When trigonal Mg3Zn5O8 (space group No. 156) (ordering with P3m1 symmetry, 12% of pairs unlike) is calculated with GGA-PBE (remark: doubtful: it includes the strain energy of another functional's geometry), the heat of formation is -1.8 eV atom⁻¹.
We ran r²SCAN on rhombohedral K2Sn2O3 and found that its mean atomic volume is 21 Å3/atom. When K2Sn2O3 (R-3m) is measured, the volume is 21.28 Å³/atom (diffraction).
When 2H-SiC (space group P63mc) (started as wurtzite) is calculated with LDA, the Debye temperature (elastic) is 1153 K. Experimentally, SiC (phase not stated) has a Debye temperature of 1200 K (298 K).
When RbKAl2H8 (space group Cmmm) is calculated with rVV10, the lowest zone-center optical phonon frequency (negative if imaginary) is -87.24 1/cm.
When a freestanding sheet of HfZrSn2Se8 (biaxial strain ε_∥ = +1.5%) is calculated with revPBE (remark: doubtful), the near-Fermi-level density of states (DOS, window half-width ≈ 0.2 eV) is 0.184 states/eV per atom.
When orthorhombic CdZn3S2Se2 (space group No. 35) (biaxial ε_∥ = +2.4%, (100) plane) is calculated with PBEsol+D3, the mean atomic volume is 22 Å3/atom.
When orthorhombic Hf3Si3As8 (space group No. 44) is calculated with GGA-PBE (remark: doubtful: it includes the strain energy of another functional's geometry), the heat of formation is -0.2 eV atom⁻¹.
When trigonal ZrCr2MoN4 (space group No. 156) is calculated with LDA (remark: not the ground state; doubtful: the run may have ended in a false, metastable or unconverged electronic or spin state), the net magnetization is 0.1 Bohr magnetons per atom.
When Cd2SSe (space group P-4m2) is calculated with GW (G₀W₀@PBE), the theoretical bandgap is 1.6 eV.
We ran HSE06@PBE on K2Na2OI2 (space group I4/mmm) (+2.4% biaxial strain in the (001) plane) and found that its theoretical bandgap is 3.0 eV.
When monoclinic CdZnO2 (space group No. 8) (biaxial ε_∥ = +1%, (001) plane) is calculated with GGA-PBEsol, the mean atomic volume is 14 Å3/atom.
When Ta4CN3 (space group Cmmm) is calculated with GGA-PBEsol, the near-Fermi-level density of states (DOS, window half-width ≈ 0.2 eV) is 0.343 states/eV per atom.
We ran GGA-PBE on rhombohedral ScGa2AlSe6 (space group No. 146) and found that its CBM effective mass is 0.09 m_0.
We ran GFN1-xTB (tight binding) on tetragonal germanium (Ge) (space group No. 96) and found that its mean atomic volume is 22 Å3/atom. When it is measured, the volume is 20.45 Å³/atom (diffraction).
We ran Tersoff (force field) on orthorhombic Ge5Si (space group No. 44) (biaxial ε_∥ = +1%, (001) plane) and found that its mean atomic volume is 22 Å3/atom.
We ran r²SCAN on orthorhombic BaAl2Si2 (space group No. 62) (biaxial ε_∥ = -2.25%, (001) plane) and found that its theoretical bandgap is 0.0 eV.